DFT (PBE) gives a two-dimensional structure of indium monoselenide an electron affinity of 4.64 eV.
r2SCAN meta-GGA gives Ti₃V₂N₅ (space group R-3m, No. 166) (+3% uniaxial strain along [0001]) an average strain perpendicular to the loading direction of -0.761 %.
r2SCAN meta-GGA predicts that ordered Tl₂CTe₀.₅Se₀.₂₅S₀.₂₅ (space group R3m, No. 160) (+2% biaxial strain in the (11-20) plane) has a strain energy of 4.551 meV/atom and an average in-plane stress (tensile positive) of 1.454 GPa.
PET-OMat-S (machine-learned potential) gives Ti₃HfCN₃ (space group R3m, No. 160) a frequency of the lowest Γ-point optical mode (negative values denote imaginary frequencies) of 114.0 cm^-1.
DFT (PBEsol) predicts that Sc₅AlN₆ (space group P31m, No. 157) has a θD^el of 625.0 K.
optB88-vdW gives CoFe (space group Cmmm) a magnetization M of 2.14 Bohr magnetons per atom. In experiments on CoFe (ordered CsCl type, Pm-3m), the saturation moment per atom is 2.5 μB (298 K, atomically ordered, approximate value).
SCAN predicts that ZrSi₅C₃Ge₃ (space group Pm, No. 6) has a mean density of states in a window of roughly ±0.4 eV centred on EF of 0.278 states/eV per atom.
PET-OMAD-S (machine-learned potential) gives Ga₃PAs₂ (space group Imm2, No. 44) (on the lattice of In3PAs2) a G_VRH of 30.95 GPa, an aggregate Young's modulus Y (VRH) of 62.01 GPa, an isotropic Poisson ratio (VRH) of 0.002, a polycrystalline longitudinal elastic wave velocity vl of 3.958 km s⁻¹, an aggregate shear-wave velocity VS of 2.796 km s⁻¹ and a θD^el of 299.9 K.
MACE-MPA-0 (machine-learned potential) gives ordered Ga₀.₅Al₁.₅O₃ (space group R3, No. 146) (-0.75% biaxial strain in the (0001) plane) a volume of 8.9 Å^3/atom.
revPBE predicts that PbB2CGe (space group Ima2) (at 9 GPa) has a mean density of states in a window of roughly ±0.2 eV centred on EF of 0.148 states/eV per atom.
r2SCAN+rVV10 predicts that PtPdGeSi (space group Pmn2₁, No. 31) (on the lattice of PtNiGeSi) has a total density of states (TDOS) at EF of 0.221 states/eV per atom.
PBE+U predicts that Na₇VO₆ (space group R3, No. 146) has a magnetization M of 0.00 Bohr magnetons per atom.
HSE03 gives α-aluminum arsenate (+3% biaxial strain in the (0001) plane) a theoretical lowest direct band-gap energy E_dir of 5.393 eV.
PET-MAD-S 1.6 (machine-learned potential) predicts that MgGa₂GeN₄ (space group Pmm2, No. 25) (-2% biaxial strain in the (001) plane) (remark: without LO-TO splitting) has an ω_max(Γ) of 790 cm^-1.
r2SCAN meta-GGA gives NbWHf₂O₈ (space group Cm, No. 8) (remark: doubtful) a mean density of states in a window of roughly ±0.4 eV centred on EF of 0.193 states/eV per atom.
CHGNet 0.3.0 (machine-learned potential) gives Re2MoO9 (space group P4/mmm) (remark: without LO-TO splitting) an ω_max(Γ) of 607 cm^-1.
DFT (PBEsol) predicts that zincblende Si₀.₅Ge₀.₅ (+1.5% biaxial strain in the (001) plane, other dimensions held) (remark: without LO-TO splitting) has an ω_max(Γ) of 395 cm^-1. Experiment gives Si0.5Ge0.5 (diamond-type random alloy, Fd-3m) a highest zone-centre phonon of 490 cm⁻¹ (film, 300 K, Raman scattering).
DFT-LDA gives AuNbCGe (space group R3m, No. 160) a mean density of states in a window of roughly ±0.2 eV centred on EF of 0.427 states/eV per atom and an average Fermi velocity of 5.086 10⁵ m/s.
GLLB-SC gives zirconium germanate (space group I4₁/a, No. 88) (+0.75% uniaxial strain along [001]) an average electron effective mass of 0.86 mₑ.
HSE06 hybrid DFT gives ordered LiBr₀.₇₅Cl₀.₂₅ (space group Pm-3m, No. 221) a theoretical lowest direct band-gap energy E_dir of 6.445 eV.
PET-OMat-S (machine-learned potential) predicts that TiTaNbCo₉ (space group Amm2, No. 38) (remark: without LO-TO splitting) has an ω_max(Γ) of 264 cm^-1.
DFT (PBE) predicts that YSc₃Al₂N₆ (space group C2, No. 5) (-1% biaxial strain in the (001) plane) has a volume of 11.0 Å^3/atom.
r2SCAN meta-GGA gives SnCdS₂ (space group P4/mmm, No. 123) (+1% uniaxial strain along [100]) a mean density of states in a window of roughly ±0.2 eV centred on EF of 0.157 states/eV per atom, an average Fermi velocity of 6.904 10⁵ m/s, a strain energy of 0.362 meV/atom and a σ_uniaxial (tensile > 0) of 0.649 GPa.
DFT-LDA predicts that Pt₂CuAl (space group P4/mmm, No. 123) (+1.2% uniaxial strain along [001]) has a volume of 13.4 Å^3/atom.